| compound | space group | system | measured | theory | remark | result |
|---|---|---|---|---|---|---|
| Bi4MgO8 | #1 | As replacing Bi (AsBi) (site 3 of 4), substitution level 1/8 | - | HSE06 | doubtful | theoretical largest energy gap near the Fermi level 2.085 eV |
| ordered Sr0.75Ca0.25F2 | #139 | - | - | HSE06 | - | theoretical largest energy gap near the Fermi level 8.993 eV; theoretical electronic gap between occupied and empty levels 8.993 eV |
| kagome-staircase Ni3O8V2 | - | Ti replacing vanadium (Ti_{V}), substitution level 1/4 | undoped Ni3O8V2 (Kagome staircase, commensurate antiferromagnetic state, Cmce): band gap 2.35 eV (single crystal, 1.6 K, optical absorption) | vdW-DF2 | - | theoretical largest energy gap near the Fermi level 0.285 eV; theoretical electronic gap between occupied and empty levels 0.000 eV |
| MgTiNb2O8 | C2 | - | - | r2SCAN+D3(BJ)-ATM | - | theoretical largest energy gap near the Fermi level 3.039 eV; theoretical electronic gap between occupied and empty levels 3.039 eV |
| Ag2Rb2SeTe | #187 | neutral Ag self-interstitial (Ag_{i}), 24 atoms per supercell | - | HSE06 | - | theoretical largest energy gap near the Fermi level 0.634 eV; theoretical electronic gap between occupied and empty levels 0.000 eV |
| AuAsS4 | P-1 | - | - | OFR2 | - | theoretical largest energy gap near the Fermi level 1.077 eV; theoretical electronic gap between occupied and empty levels 1.077 eV |
| Be2LiNaP2 | #164 | Ga replacing Be (GaBe), substitution level 1/8 | - | HSE06 | - | theoretical largest energy gap near the Fermi level 1.817 eV; theoretical electronic gap between occupied and empty levels 0.000 eV |
| Pb6SSe4Te | #1 | - | - | CAM-B3LYP | doubtful | theoretical largest energy gap near the Fermi level 3.259 eV; theoretical electronic gap between occupied and empty levels 3.259 eV |